vdW-DF3-opt2 gives K2NiF4-type RuSr2O4 a spin moment of Ru of 0.46 μB.
PBE predicts that CsCl-type GaRu has a spin moment of Ru of 0.00 μB.
vdW-DF-cx gives pyrite-type RuO2 a spin moment of Ru of 0.00 μB.
When Ru3Ba4O10 (Cmce) is measured, the ordered moment is 1 μB (for Ru, neutron powder diffraction). BEEF-vdW predicts that Ru3Ba4O10 [Cmce, No. 64] has a spin moment of Ru of 0.94 μB.